{"compound": "Pb₁₁AuSn₄Te₁₆", "space_group": "No. 8", "system": "non-spin-polarized", "method": "HSEsol", "density [g/cm³]": 7.93}
{"compound": "P4S4", "space_group": "P21/c", "system": "(10-4) surface", "method": "r2SCAN+rVV10", "surface energy [J/m2]": 0.18}
{"compound": "Sr2Ta5O9", "space_group": "P4/mmm", "method": "r²SCAN", "energy of formation [eV/atom]": -2.81}
{"compound": "LaRhIn₂", "space_group": "No. 63", "method": "r²SCAN", "volume [Å³/atom]": 23.2, "observed": "volume 22.85 Å³/atom (diffraction)"}
{"compound": "Mg₂Ag₆Ga", "space_group": "No. 136", "method": "LDA", "bulk modulus [GPa]": 109}
{"compound": "La₁₁ScAu₁₂Bi₁₆", "space_group": "No. 81", "method": "GGA-PBEsol", "volume [Å³/atom]": 26.7}
{"compound": "MgBeSi₂P₄", "space_group": "No. 82", "system": "(1 1 0) surface", "method": "r²SCAN", "surface energy [J/m2]": 0.96}
{"compound": "Sr₅Ta₄O₁₅", "space_group": "No. 164", "method": "r²SCAN", "density [g/cm³]": 7.27, "energy above competing phases [meV/atom]": 14, "cohesive energy [eV/atom]": 6.79}
{"compound": "Sc₁₆W₁₅MoN₄₈", "space_group": "No. 146", "method": "r2SCANh", "net moment [μB/atom]": 0.00}
{"compound": "CaCu₂Si₂", "space_group": "No. 139", "method": "r²SCAN", "density [g/cm³]": 4.62, "energy above competing phases [meV/atom]": -35, "cohesive energy [eV/atom]": 4.27, "states at Fermi level [per eV per atom]": 0.29}
{"compound": "Sr₂MgTeO₆", "space_group": "No. 12", "system": "(0 1 0) surface", "method": "r²SCAN", "surface energy [J/m2]": 1.38}
{"compound": "monoclinic gadolinium molybdate", "system": "(0 1 0) surface", "method": "r2SCAN+U", "adsorption energy of H on an anion [eV]": -0.37}
{"compound": "MgZnSi2P4", "space_group": "I-4", "method": "HSE", "computed band gap [eV]": 2.02}
{"compound": "Nb₃Al₂N", "space_group": "No. 213", "system": "neutral vacant N site, N-rich", "method": "r²SCAN", "defect formation energy [eV]": 3.35}
{"compound": "Zr₄SiTe₂", "space_group": "No. 62", "method": "r²SCAN", "net moment [μB/atom]": 0.00}
{"compound": "silver zinc tin sulfide", "space_group": "No. 82", "method": "HSE", "computed least direct gap [eV]": 1.64, "computed band gap with spin-orbit coupling [eV]": 1.63}
{"compound": "NiPd₂Te₂", "space_group": "No. 72", "system": "H interstitial", "method": "r²SCAN", "binding energy of one added H atom [eV]": -0.59, "volume that one added H atom takes up [Å³]": 6.0, "change of the cell's net moment with one H atom added [μB]": 0.00}
{"compound": "holmium scandate", "space_group": "No. 62", "method": "HSE", "remark": "4f levels left out", "computed least direct gap [eV]": 6.40, "observed": "HoScO3 (Pnma): optical gap 5.95 eV (extrapolated as a direct gap, at an unstated temperature, by spectroscopic ellipsometry, on a film)"}
{"compound": "NbPdSi", "space_group": "No. 62", "system": "(1 1 2) surface", "method": "LDA", "work function [eV]": 4.93}
{"compound": "ScMoN2", "space_group": "C2/m", "method": "r²SCAN", "net moment [μB/atom]": 0.00}
{"compound": "β-tungsten monoboride", "space_group": "No. 63", "method": "r²SCAN", "density [g/cm³]": 15.62, "cohesive energy [eV/atom]": 7.44, "states at Fermi level [per eV per atom]": 0.381, "observed": "density 15.73 g/cm³ (orthorhombic high-temperature form); WB (tetragonal, I41/amd): cohesive energy 7.73 eV per atom (atomization energy from thermochemical data at 298 K)"}
{"compound": "TmMn₂O₆", "space_group": "No. 162", "method": "r2SCAN+U", "bulk modulus [GPa]": 175}
{"compound": "Hf₃C₂O", "space_group": "No. 12", "system": "He interstitial", "method": "r²SCAN", "remark": "in a cell of 24 atoms", "binding energy of one added He atom [eV]": -2.87, "volume that one added He atom takes up [Å³]": 5.7}
{"compound": "SrYF₅", "space_group": "No. 15", "method": "r²SCAN", "volume [Å³/atom]": 13.6}